Computed values

1. LaRhSi (P4/nmm): r2SCAN+SOC computed band gap E_g 0.00 eV; vs lab value: LaRhSi (cubic, P213): band gap = 0 eV (a metal, no gap)
2. Hg4STe3 (Pmm2), using the Cd4STe3 cell parameters: HSE06 computed band gap E_g 0.00 eV
3. MgHgO2 (R-3m), +1% [1-100] uniaxial strain: DD-RSH-CAM computed band gap E_g 4.22 eV
4. HfZrTiSe6 (P3m1), using the HfZrTiS6 cell parameters: rVV10 computed band gap E_g 0.00 eV
5. CuAgZnSnS4 (I-4): B3PW91 computed band gap E_g 1.48 eV; vs lab value: CuAgZnSnS4 (I-4): band gap = 1.57 eV (film, reflectance)
6. Zn2Cd3S2Te3 (Imm2): PBEsol computed band gap E_g 0.51 eV
7. Na2HOCl (P4mm): evGW0@r2SCAN computed band gap E_g 7.78 eV
8. tetragonal zirconia: vdW-DF computed band gap E_g 4.03 eV; vs lab value: band gap = 5.8 eV (tetragonal)
9. KCu4P3 (R-3m): HSE03 computed band gap E_g 0.00 eV
10. PdSnTe2 (R-3m): PBEsol+DMFT computed band gap E_g 0.00 eV
11. Sr2Sb2O2S3 (C2/m): HSE06 computed band gap E_g 1.67 eV; vs lab value: Sr2Sb2O2S3 (P21/c): band gap = 2.44 eV (powder, diffuse reflectance)
12. delta-Al3Ni2, applied [0001]–[11-20] shear of +2.25%: HSE06 computed band gap E_g 0.00 eV